First-principles data

When rhombohedral CsGeBr$_3$ is calculated with MACE-MPA-0 (machine-learned potential), the atomic volume is 39 A^3/atom.
When GaPb$_2$BiO$_6$ [No. 225] (using the ScPb$_2$BiO$_6$ cell parameters) is calculated with BLYP (remark: doubtful), the density of states N(E) averaged over approximately E$_F$ ± 0.2 eV is 0.165 states/eV per atom.
We ran r2SCAN on ZrMoN$_2$ [No. 187] (P = 10 GPa) and found that its density of states N(E) averaged over approximately E$_F$ ± 0.2 eV is 0.464 states/eV per atom and its average Fermi velocity is 2.766 10⁵ m/s.
We ran PET-MAD-S 1.6 (machine-learned potential) on CuGaSTe [R3m] (+1% uniaxial strain along [0001]) and found that its energy difference ΔE with respect to the unstrained lattice is 0.644 meV atom⁻¹ and its uniaxial stress (tension positive) is 0.888 GPa.
When CsSrFe₄As₄ [No. 12] is calculated with PBE, the magnetic moment per atom is 0.2 μ_B/atom.
We ran r2SCAN on fluorite-type AuIn$_2$ and found that its atomic volume is 24 A^3/atom. Experiment gives it a volume of 22.91 Å³/atom (diffraction).
When CoFePd$_3$Ni$_3$ [No. 115] is calculated with SevenNet-l3i5 (machine-learned potential), the wavenumber of the lowest-lying optical phonon at the Brillouin zone centre (negative if imaginary) is 77.45 cm^-1.
When wurtzite CuCl is calculated with PBEsol (remark: doubtful), the single-crystal elastic constant C11 is 72.62 GPa, the single-crystal elastic constant C12 is 53.15 GPa, the single-crystal elastic constant C13 is 53.07 GPa, the single-crystal elastic constant C33 is 93.91 GPa, the Poisson's ratio (Voigt–Reuss–Hill average) is 0.415 and the polycrystalline P-wave velocity is 4.152 km s⁻¹. In the lab, CuCl (zincblende, F-43m) shows a Poisson's ratio of 0.396 (Hill average from single-crystal stiffnesses, ultrasonic pulse) and a longitudinal speed of sound of 3.512 km/s (Hill average from single-crystal stiffnesses, ultrasonic pulse).
We ran PBE on Y3LuSi6N8O6 [Cm] and found that its electron effective mass m* is 0.63 m_e.
We ran PBE on Pt$_4$GeSi$_3$ [No. 26] (+2% [010] uniaxial strain, lateral dimensions fixed) and found that its energy difference ΔE with respect to the unstrained lattice is 4.523 meV atom⁻¹ and its uniaxial stress (tension positive) is 4.628 GPa.
We ran PBE on Mg$_3$Zn$_5$O$_8$ [No. 6] and found that its atomic volume is 13 A^3/atom.
We ran PET-OMAD-S+D3(BJ) (machine-learned potential) on In$_3$GaTe$_4$ [No. 156] and found that its shear modulus (VRH average) is 15.43 GPa, its Young's modulus (Voigt–Reuss–Hill average) is 39.63 GPa, its single-crystal elastic constant C11 is 56.57 GPa, its single-crystal elastic constant C12 is 21.73 GPa, its single-crystal elastic constant C13 is 15.65 GPa and its single-crystal elastic constant C33 is 56.23 GPa.